Simulation summary

According to r²SCAN+rVV10, ZnBeS2 (Pmc2_1, No. 26) (treated as non-magnetic) has a volume per atom of 16.8 Å3/atom.

At the r²SCAN level, ScGa7Al2O15 (R-3) shows a volume per atom of 9.6 Å3/atom.

According to r²SCAN, Cu3Al (Pmmn) has a volume per atom of 12.0 Å3/atom.

According to r²SCAN, Pb3Mg4TiO12 (R3, No. 146) has a volume per atom of 11.6 Å3/atom.

At the r²SCAN+rVV10 level, SrPbF4 (P4/nmm, No. 129) shows a volume per atom of 16.5 Å3/atom.

At the r²SCAN+rVV10 level, BeCN2 (P2_1/c, No. 14) shows a volume per atom of 7.5 Å3/atom.

According to GGA-PBE, LiBa2IrP (P6_3/mmc, No. 194) has a volume per atom of 28.2 Å3/atom.

At the r²SCAN level, AcCuO2 (R-3m) shows a volume per atom of 19.8 Å3/atom.

At the r²SCAN level, SmCoO3 (Pnma) shows a volume per atom of 10.6 Å3/atom. Experiment gives SmCoO3 (Pnma) a volume of 10.59 Å³/atom (diffraction).

At the LDA level, Ac8(AsO3)7(AsO4) (P1, No. 1) shows a volume per atom of 15.3 Å3/atom.

At the r²SCAN level, CoCuZnGa2 (P3m1) shows a volume per atom of 13.8 Å3/atom.

At the r²SCAN+rVV10 level, Ba2P7Cl (P2_1/m, No. 11) shows a volume per atom of 25.2 Å3/atom. Experiment gives it a volume of 25.27 Å³/atom (diffraction).

According to r²SCAN+rVV10, half-Heusler YPtBi has a volume per atom of 24.8 Å3/atom.

According to r²SCAN, BaBe3O4 (P-62c, No. 190) has a volume per atom of 10.8 Å3/atom.

According to r²SCAN+D4, NeWS2 (P-6m2, No. 187) has a volume per atom of 19.3 Å3/atom.

According to r²SCAN+rVV10, Sc2CBr2 (R-3m, No. 166) has a volume per atom of 19.9 Å3/atom.